{"compound": "Al2B4PAs5", "space_group": "Cm", "system": "neutral vacant aluminum site (Va(Al)) (next to 2 As and 2 P), 36-atom simulation cell", "method": "DFT-r2SCAN", "remark": "doubtful", "total magnetization of the cell [μ_B]": 0.333, "largest local spin magnetic moment μ_spin [μ_B]": 0.059}
{"compound": "Au3Ag2In", "space_group": "Pmmn", "system": "neutral vacant silver site (Va(Ag)), 24 atoms per supercell, pure elements as reference", "method": "rMS-RPBEl", "remark": "doubtful: it includes the strain energy of another functional's geometry", "ΔE_f [eV]": 0.56}
{"compound": "SnAsSe3", "space_group": "R3m", "method": "N12", "remark": "doubtful: it includes the strain energy of another functional's geometry", "formation energy [eV per atom]": -0.18}
{"compound": "Ca2Zn7Cu5Ge4", "space_group": "Fmm2", "method": "DFT-PBEsol", "bulk modulus B [GPa]": 84}
{"compound": "Rb2AgNbS4", "space_group": "Fddd", "system": "(100) surface, 5.8 Å film", "method": "DFT-PBEsol", "E_vac − E_VBM [eV]": 4.03}
{"compound": "MgLaCu", "space_group": "P-62m", "method": "DFT-HSE06", "computed VBM–CBM gap [eV]": 0.00}
{"compound": "La4Pt3Ag", "space_group": "Pmm2", "system": "lead substituting for silver (Pb(Ag)), 1 out of 4", "method": "DFT-PBEsol", "density of states N(E) averaged over approximately E_F ± 0.4 eV [states/eV per atom]": 0.758}
{"compound": "Ca3Ag3AsSb2", "space_group": "P-62m", "system": "(10-10) surface, 19.0 Å film", "method": "DFT-PBEsol", "WF [eV]": 3.04}
{"compound": "Si7C4Ge3", "space_group": "P1", "system": "neutral vacant silicon site (Va(Si)) (site 2 of 7), 28-atom simulation cell", "method": "HISS", "density of states N(E) averaged over approximately E_F ± 0.4 eV [states/eV per atom]": 0.142}
{"compound": "AsNbO4", "space_group": "P-1", "method": "DFT-HSE06", "computed maximum bandgap in the neighbourhood of the Fermi energy [eV]": 3.806, "computed energy separation between the highest filled and lowest empty states [eV]": 3.806}
{"compound": "Ta8Ni3Pt", "space_group": "P422", "method": "EAM (force field)", "atomic volume [Å³ per atom]": 16.0}
{"compound": "MgCd3Sn2O8", "space_group": "Pm", "method": "DFT-HSE06", "E_mix (ref. Cd2SnO4 and Mg2SnO4, both Pbam) [meV atom⁻¹]": 19.56}
{"compound": "Mg2Zn3Se5 (100)", "space_group": "I-4m2", "system": "4.1 Å thick film", "method": "DFT-HSE06", "E_vac − E_VBM [eV]": 6.68}
{"compound": "TaRu2In", "space_group": "P4/mmm", "system": "germanium substituting for indium (Ge(In)), 1 out of 8", "method": "MACE-MPA-0+D3(BJ) (machine-learned potential)", "substitution energy [eV]": -0.15}
{"compound": "Au2Ag7", "space_group": "P-62m", "method": "DFT-PBEsol", "density of states N(E) averaged over approximately E_F ± 0.4 eV [states/eV per atom]": 0.279}
{"compound": "Y2Ir4RhB4", "space_group": "Fmmm", "system": "carbon substituting for boron (C(B)), doped with 25% carbon", "method": "DFT (LDA)", "remark": "doubtful: the average over energy may be far from the value at the Fermi level itself, and can even change the other way", "density of states N(E) averaged over approximately E_F ± 0.4 eV [states/eV per atom]": 0.352}
{"compound": "ScPb2BiO6 (010)", "space_group": "P21/c", "system": "5.8 Å thick film", "method": "HISS+SOC", "computed E_g^dir [eV]": 3.417}
{"compound": "Sr2Pb4O4BrCl3", "space_group": "P1", "method": "B1WC", "remark": "doubtful: it includes the strain energy of another functional's geometry", "E_mix (ref. SrPb2O2Cl2 and SrPb2O2Br2, both C2/m) [meV atom⁻¹]": 0.802}
{"compound": "RhNiCu6", "space_group": "P4/mmm", "system": "silver substituting for copper (Ag(Cu)) (next to 8 Cu and 4 Rh), 1 out of 24", "method": "TM", "remark": "doubtful: it includes the strain energy of another functional's geometry", "substitution energy [eV]": 0.69}
{"compound": "Ga3BiSb2Se6Te3", "space_group": "P31m", "method": "r²SCAN+D3(BJ)", "mass density [g/cc]": 6.405, "mean NN distance [Å]": 2.748, "unit-cell edge length a [Å]": 6.825, "length of lattice vector c [Å]": 9.758, "avg. distance from Sb to its 6 NNs [Å]": 2.962, "avg. distance from Bi to its 6 NNs [Å]": 2.996}
{"compound": "HfZrTi2N4", "space_group": "R-3m", "system": "neutral zirconium antisite on the titanium site (Zr(Ti)), 32-atom simulation cell", "method": "DFT-r2SCAN", "average outward displacement of the defect's nearest neighbors [Å]": 0.054, "largest atomic shift in the host crystal [Å]": 0.060}
{"compound": "LaNbSi3 (11-20)", "space_group": "P63/mmc", "system": "12.4 Å thick film", "method": "DFT-r2SCAN", "WF [eV]": 4.33}
{"compound": "AlIn2Sb3", "space_group": "Imm2", "method": "DFT-PBEsol", "avg. distance from Al to its 8 NNs [Å]": 3.105}
{"compound": "IrGe2 (110)", "space_group": "Fm-3m", "system": "8.4 Å thick film", "method": "DFT-HSE06", "density of states N(E) averaged over approximately E_F ± 0.2 eV [states/eV per atom]": 0.321}
{"compound": "Sn4S5Te3", "space_group": "P3m1", "system": "chlorine substituting for sulfur (Cl(S)) (site 4 of 5), 1 out of 15", "method": "HSE06+D3(BJ)", "density of states N(E) averaged over approximately E_F ± 0.4 eV [states/eV per atom]": 0.251}
{"compound": "Mg3ZnO4", "space_group": "C2/m", "system": "lithium substituting for magnesium (Li(Mg)) (site 3 of 3), 1 out of 12", "method": "DFT-r2SCAN", "total magnetization of the cell [μ_B]": 1, "largest local spin magnetic moment μ_spin [μ_B]": 0.208}
{"compound": "Cs2NaBiCl6", "space_group": "Fm-3m", "system": "neutral Cs vacancy, 30-atom cell", "method": "r²SCANh", "computed maximum bandgap in the neighbourhood of the Fermi energy [eV]": 4.320, "computed energy separation between the highest filled and lowest empty states [eV]": 0.000, "total magnetization of the cell [μ_B]": 1, "largest local spin magnetic moment μ_spin [μ_B]": 0.074, "expt.": "undoped Cs2NaBiCl6 (Fm-3m): optical gap 3.1 eV (powder, diffuse reflectance)"}
{"compound": "Li2O (010)", "space_group": "Pnma", "system": "6.2 Å thick film", "method": "HSE12s", "computed E_g^dir [eV]": 3.938}
{"compound": "PbMn2Br6", "system": "sheet", "method": "r²SCAN+rVV10", "electron affinity (EA) [eV]": 3.70}
{"compound": "WMoS3Te", "space_group": "Pm", "system": "free-standing 2D crystal, 1 layer thick", "method": "HSE06+D3", "computed E_g^dir [eV]": 1.988}
{"compound": "Cu2GeSSe2 (100)", "space_group": "Cmc21", "system": "17.3 Å thick film", "method": "r²SCAN+rVV10", "surface energy σ [J m-2]": 0.36}
{"compound": "CrNbCN (11-20)", "space_group": "R3m", "system": "9.2 Å thick film", "method": "DFT-r2SCAN", "magnetization M [μ_B/atom]": 0.67}